First-principles data

Q: What does PBE give for Co7P5As2 (space group Cmc2_1)?
A: The magnetization M is 0.00 μB/atom.

Task: estimate the PET-MAD-S 1.6 (machine-learned potential) result for InGaAl2Sb4 (space group Cm).
Answer: K0 48 GPa

Task: estimate the PBE+D3(BJ) result for NbTaSe2Te2 (space group P-6m2) (at 3 GPa).
Answer: lattice constant a 3.438 Å, unit-cell edge length c 12.90 Å, theoretical density 8.638 g cm⁻³, average distance from each atom to its closest neighbor 2.678 Å and ⟨dNN⟩ (Ta site, 6-fold coordination) 2.591 Å

Task: estimate the rev-vdW-DF2 result for ZrSnSe4 (space group Cmmm).
Answer: cell volume per atom 27.9 Å^3/atom

Task: estimate the PBE+U result for PbCaTi2O6 (space group P4/mmm).
Answer: computed minimum direct band gap 2.711 eV

Q: What does r²SCAN give for SnSi2 (space group I4/mmm)?
A: The near-Fermi-level density of states (DOS, window half-width ≈ 0.2 eV) is 0.453 states/eV per atom, the average band velocity magnitude at EF is 12.62 10⁵ m/s and the energy relative to the P-3m1 phase is 362.2 meV/atom.

Q: What does GFN1-xTB (tight binding) give for Ga5AlAs6 (space group P3m1) (-2.4% isotropic strain within the (0001) plane)?
A: The energy difference ΔE with respect to the unstrained lattice is 9.294 meV/atom and the direction-averaged in-plane stress σip (positive for tension) is -2.965 GPa.

Q: What does PBE+D3(BJ) give for Nb2SSe2Te (space group P3m1) (-0.5% isotropic strain within the (0001) plane)?
A: The lattice constant a is 3.423 Å, the unit-cell edge length c is 12.64 Å, the theoretical density is 6.518 g cm⁻³, the average distance from each atom to its closest neighbor is 2.576 Å, the shortest Nb–X distance (X in the first shell) is 2.442 Å and the distance from niobium to the furthest atom in its first coordination sphere is 2.594 Å.

Measurements on MgF2 (P42/mnm) find a volume of 10.73 Å³/atom (diffraction).
Q: What does PBE give for rutile magnesium difluoride (space group P4_2/mnm)?
A: The cell volume per atom is 11.3 Å^3/atom.

Task: estimate the r²SCAN result for Ni2HfTiO6 (space group R3).
Answer: lattice constant a 5.158 Å, unit-cell edge length c 13.77 Å, theoretical density 6.904 g cm⁻³, average distance from each atom to its closest neighbor 1.965 Å, shortest Ni–X distance (X in the first shell) 2.026 Å and distance from nickel to the furthest atom in its first coordination sphere 2.136 Å

Task: estimate the vdW-DF-C09 result for CuAu-type InGaAs2 (+0.75% isotropic strain within the (001) plane).
Answer: min. optical phonon freq. at Γ (imag. as negative) 61.41 cm⁻¹

Task: estimate the LDA result for Sc2InN3 (space group C2/m) (remark: doubtful: it includes the strain energy of another functional's geometry).
Answer: E_f -1.57 eV/atom

Task: estimate the LDA result for HfZr3O8 (space group Amm2) ((001) plane strained biaxially by +3%, remaining dimensions unchanged).
Answer: computed band-gap energy 3.48 eV

Task: estimate the vdW-DF2 result for YNi2Si2 (space group I4/mmm) (remark: doubtful: it includes the strain energy of another functional's geometry).
Answer: E_f -0.61 eV/atom

Task: estimate the PBE result for Hg2AuBi (space group F-43m).
Answer: E_f 0.16 eV/atom

Task: estimate the PBE result for Pb2HfTiO6 (space group P4/mmm) (at 8 GPa).
Answer: relative change in volume ΔV/V0 -4.249 %

Q: What does LDA give for Mo3VS8 (space group Imm2) (+1.5% [001] uniaxial strain, lateral dimensions fixed)?
A: The near-Fermi-level density of states (DOS, window half-width ≈ 0.4 eV) is 0.232 states/eV per atom, the energy difference ΔE with respect to the unstrained lattice is 2.760 meV/atom and the uniaxial stress σ (positive in tension) is 3.484 GPa.

Task: estimate the PBEsol result for thiospinel iron diindium tetrasulfide (treated as non-magnetic).
Answer: cell volume per atom 19.7 Å^3/atom

Task: estimate the HSEsol result for rock-salt MnTe (space group Fm-3m) (on the lattice of CrTe).
Answer: magnetization M 2.50 μB/atom

Task: estimate the PBEsol result for a sheet of ZrSnSe2Te2 (+4.8% uniaxial strain along a shortest lattice vector, other dimensions held).
Answer: uniaxial stress (tension positive) 2.406 N/m

Q: What does SevenNet-0 (machine-learned potential) give for BaInBO3F2 (space group P-62c)?
A: The GH is 21.87 GPa, the Hill Young's modulus EH is 58.18 GPa, the stiffness matrix element C11 is 103.3 GPa, the stiffness matrix element C12 is 70.11 GPa, the stiffness matrix element C13 is 27.91 GPa and the stiffness matrix element C33 is 77.24 GPa.

Q: What does PBEsol give for niobium monophosphide (space group I4_1md)?
A: The cell volume per atom is 15.5 Å^3/atom.

In the lab, Ag5PS4Cl2 (Amm2) shows a = 7.409, b = 11.143, c = 6.258 Å (diffraction, on the paper's own axes).
Q: What does PBEsol give for Ag5PS4Cl2 (space group Amm2)?
A: The lattice constant a is 7.306 Å, the b-axis length is 11.11 Å, the unit-cell edge length c is 6.069 Å, the theoretical density is 5.189 g cm⁻³, the average distance from each atom to its closest neighbor is 2.321 Å and the shortest P–X distance (X in the first shell) is 2.076 Å.

Q: What does PBEsol give for a two-dimensional crystal of VSn2PtS8 (in-plane strain: +1.6%, biaxial)?
A: The workfunction is 6.22 eV.

Task: estimate the LDA result for Ag2AlGaSe4 (space group I-4).
Answer: K0 67 GPa

Experimentally, WP (Pnma) at ambient pressure has a volume of 14.39 Å³/atom (diffraction).
Task: estimate the PBE result for tungsten monophosphide (space group P-6m2) (at 2.5 GPa).
Answer: cell volume per atom 14.5 Å^3/atom

Task: estimate the PBEsol result for MnFeNi (space group Imm2) (+2.4% isotropic strain within the (001) plane) (remark: doubtful).
Answer: average band velocity magnitude at EF 2.188 10⁵ m/s, energy difference ΔE with respect to the unstrained lattice 20.30 meV/atom and direction-averaged in-plane stress σip (positive for tension) 12.92 GPa

Q: What does PBE give for Cr2WMoN4 (space group Cm) (-1.2% isotropic strain within the (100) plane)?
A: The lattice constant a is 11.99 Å, the b-axis length is 2.763 Å, the unit-cell edge length c is 4.784 Å, the theoretical density is 10.05 g cm⁻³, the average distance from each atom to its closest neighbor is 2.064 Å and the shortest W–X distance (X in the first shell) is 2.065 Å.

Task: estimate the PBE result for Sc3Al2N5 (space group R-3m) (uniaxial [11-20] strain of +0.75%).
Answer: energy difference ΔE with respect to the unstrained lattice 0.587 meV/atom and uniaxial stress σ (positive in tension) 2.595 GPa

Q: What does rev-vdW-DF2 give for Ti4C2Ge (space group R3m)?
A: The cell volume per atom is 14.8 Å^3/atom.

Experiment gives CdTe (F-43m) a highest zone-centre phonon of 141 cm⁻¹ (Raman scattering).
Task: estimate the Stillinger-Weber (force field) result for hexagonal cadmium(II) telluride (space group P6_3mc) (remark: without LO-TO splitting).
Answer: highest phonon wavenumber at q = 0 (without LO–TO splitting) 204 cm⁻¹

Q: What does SCAN give for IrPt3Si4 (space group Pm) (-1.2% biaxial strain in the (010) plane)?
A: The computed band-gap energy is 0.00 eV.